Crystal & Space group & Case & Functional & Computed band gap Eg [eV] & observed \\
\hline
tetragonal Y₂Sc₂O & P4/mmm & - & r2SCAN meta-GGA & 0.00 & - \\
tetragonal CsKTl₂Pb₂ & P4mm & - & WC & 0.00 & - \\
Sr2Ca2Mg2As3P & Cm & - & HISS & 1.94 & - \\
tetragonal In₂Al₂PSb₃ & P4̄m2 & - & PBEsol0 & 1.69 & - \\
hexagonal ZrNi₂Sn & P6₃/mmc & - & HSE06 hybrid DFT & 0.00 & ZrNi2Sn (Heusler, Fm-3m): band gap = 0 eV (a metal, no gap) \\
MgZrIrIn & F-43m & +3% biaxial strain in the (001) plane & DFT (PBEsol) & 0.69 & - \\
K2NiF4-type Sr₂TiO₄ & - & biaxially strained by +0.5% in the (110) plane & DSH & 4.68 & unstrained Sr2TiO4 (I4/mmm): band gap = 3.52 eV (powder, 295 K, diffuse reflectance) \\
orthorhombic Ti₂PtCuAl₄ & Amm2 & - & HSE06 hybrid DFT & 0.00 & - \\
2H-SiC & P63mc & -1.2% uniaxial strain along [1-100] & HSE03 & 2.84 & unstrained SiC (2H, P63mc): band gap = 3.2 eV \\
Ba2MgSe2I2 & I4/mmm & on the lattice of Ba2MgS2I2 & HSE06 hybrid DFT & 2.39 & - \\
B3 BeSe & - & biaxially strained by -0.8% in the (110) plane & HSE06 hybrid DFT & 3.43 & unstrained BeSe (adamantine, F-43m): band gap = 4.3 eV (300 K) \\
orthorhombic Ti₃MoS₂Se₆ & Pmm2 & - & HSEsol & 0.00 & - \\
tetragonal MoW₃O₁₂ & P4 & - & B3PW91 & 1.91 & - \\
tetragonal NbVAu₂ & P4/mmm & - & HISS & 0.00 & - \\
rhombohedral InAl₄P₅ & R3m & - & HSE06 hybrid DFT & 1.80 & - \\
rhombohedral Ga₃AlP₂Sb₂ & R3m & lattice fixed to that of Ga₃AlAs₂Sb₂ & r2SCAN+SOC & 0.00 & - \\
HfTa2V3C6 & P4mm & - & HSE03+SOC & 0.00 & - \\
triclinic Mg₃Zn₃S₂Se₂Te₂ & P1 & - & HSE06 hybrid DFT & 2.23 & - \\
cubic AgS₂ & Pa3̄ & - & HSEsol & 0.00 & - \\
cubic K₂HfRuO₆ & Fm3̄m & - & r2SCAN meta-GGA & 0.00 & - \\
scheelite-type YVO₄ & - & ε_[001] = -1%, uniaxial & PBE0 & 5.14 & unstrained YVO4 (zircon, I41/amd): band gap = 3.8 eV (single crystal, optical absorption and reflectance) \\
monoclinic Ca₂LaNbO₆ & C2/m & - & HSE06 hybrid DFT & 4.48 & - \\
orthorhombic Sr₂CdP₂ & Cmc2₁ & - & LAK & 1.73 & - \\
tetragonal CuGa₃As₂Te₂ & P4̄m2 & - & B1WC & 0.94 & - \\